Q: What does PET-OMAD-S (machine-learned potential) give for LiAl2 (Fm-3m)?
A: The atomic volume is 17.2 A^3/atom.

Q: What does GGA-PBEsol give for rhombohedral ordered MgGe0.5Si0.5O3 (R3)?
A: The atomic volume is 9.4 A^3/atom.

Task: estimate the SevenNet-l3i5 (machine-learned potential) result for tetragonal Al8Cu2NiTi (P422) ((110)-plane biaxial strain: +1.2%).
Answer: atomic volume 15.7 A^3/atom

Q: What does GGA-PBE give for orthorhombic CuSrOS (Pmmm)?
A: The atomic volume is 18.5 A^3/atom.

Q: What does GGA-PBEsol give for orthorhombic Bi2In2Pd3Co3 (Pmm2)?
A: The atomic volume is 17.7 A^3/atom.

Q: What does PET-OMAD-S (machine-learned potential) give for cubic OsCr3 (Pm-3n)?
A: The atomic volume is 12.1 A^3/atom.
Experiment gives it a volume of 12.79 Å³/atom (diffraction).

Task: estimate the GGA-PBEsol result for trigonal Te.
Answer: atomic volume 31.7 A^3/atom
Experiment gives Te (P3221) a volume of 33.94 Å³/atom (diffraction).

Task: estimate the SevenNet-0 (machine-learned potential) result for wurtzite InSb.
Answer: atomic volume 36.6 A^3/atom
Experiment gives InSb (F-43m) a volume of 33.98 Å³/atom (diffraction).

Task: estimate the PET-OMat-S (machine-learned potential) result for Ta6NbC7 (Immm) (-1% biaxial strain in the (010) plane).
Answer: atomic volume 11.1 A^3/atom

Task: estimate the SevenNet-l3i5 (machine-learned potential) result for tetragonal ordered Ba0.5Sr0.5NbO3 (P4/mmm).
Answer: atomic volume 14.0 A^3/atom

Q: What does PET-OMat-S (machine-learned potential) give for monoclinic Al5BN3P3 (Cm)?
A: The atomic volume is 14.1 A^3/atom.

Task: estimate the LDA result for monoclinic W6C5 (C2/m).
Answer: atomic volume 10.6 A^3/atom

Q: What does CHGNet 0.3.0 (machine-learned potential) give for tetragonal MoVO5 (I4mm)?
A: The atomic volume is 17.3 A^3/atom.
Measurements on MoVO5 (P4/n) find a volume of 13.30 Å³/atom (diffraction).

Q: What does PET-OMat-S (machine-learned potential) give for tetragonal ordered Hf0.5Ti0.5SiO4 (I-4m2) ((001)-plane biaxial strain: +1.2%)?
A: The atomic volume is 10.7 A^3/atom.

Task: estimate the GFN1-xTB (tight binding) result for GaAlP2 (P3m1) (at 2 GPa).
Answer: atomic volume 21.3 A^3/atom

Task: estimate the GGA-PBE result for Cd2InC (Cmcm).
Answer: atomic volume 21.9 A^3/atom

Q: What does GGA-PBEsol give for rock-salt SnP (Fm-3m)?
A: The atomic volume is 21.0 A^3/atom.

Task: estimate the PET-OMat-S (machine-learned potential) result for tetragonal HfPbO3 (I4/m).
Answer: atomic volume 17.7 A^3/atom
As measured, HfPbO3 (Pbam) has a volume of 13.97 Å³/atom (diffraction).

Q: What does PET-MAD-S 1.6 (machine-learned potential) give for monoclinic Nb4CN3 (C2/m) (P-3m1 configuration)?
A: The atomic volume is 10.9 A^3/atom.

Q: What does PET-OMat-S (machine-learned potential) give for monoclinic SnMnLa2O6 (C2/m)?
A: The atomic volume is 14.0 A^3/atom.

Task: estimate the GGA-PBE result for rhombohedral InAlO3 (R3c).
Answer: atomic volume 10.5 A^3/atom

Q: What does Stillinger-Weber (force field) give for trigonal ordered Hg0.5Zn0.5Te (P3m1)?
A: The atomic volume is 30.9 A^3/atom.

Q: What does GGA-PBEsol give for tetragonal Ru2SrAs2 (I4/mmm)?
A: The atomic volume is 19.3 A^3/atom.

Task: estimate the GGA-PBEsol result for monoclinic TaTiSi4 (C2/m) ((001)-plane biaxial strain: +0.5%).
Answer: atomic volume 14.4 A^3/atom

Task: estimate the GGA-PBE result for cubic NbZr3N4 (Pm-3m).
Answer: atomic volume 11.8 A^3/atom

Q: What does MACE-MPA-0 (machine-learned potential) give for orthorhombic ZnGeO2 (Cmc21)?
A: The atomic volume is 12.8 A^3/atom.

Q: What does MACE-MPA-0+D3(BJ) (machine-learned potential) give for monoclinic ordered Cd0.5Hg0.5Te (Cm)?
A: The atomic volume is 35.2 A^3/atom.

Task: estimate the LDA result for monoclinic Ni2PtTiSi4 (Pm) (at p = 5 GPa).
Answer: atomic volume 12.9 A^3/atom

Task: estimate the GGA-PBE result for TiMoCo4 (F-43m).
Answer: atomic volume 12.1 A^3/atom

Task: estimate the PET-MAD-S 1.6 (machine-learned potential) result for trigonal Au6Cs4S5 (P31m) (at p = 2 GPa).
Answer: atomic volume 29.8 A^3/atom
In experiments on Au6Cs4S5 (P31m) at ambient pressure, the volume is 32.04 Å³/atom (diffraction).

Q: What does EAM (force field) give for orthorhombic Co7Fe (Fmmm) ((010)-plane biaxial strain: -1%)?
A: The atomic volume is 11.1 A^3/atom.

Task: estimate the GGA-PBEsol result for rhombohedral Ni4PtFe3 (R-3m).
Answer: atomic volume 11.4 A^3/atom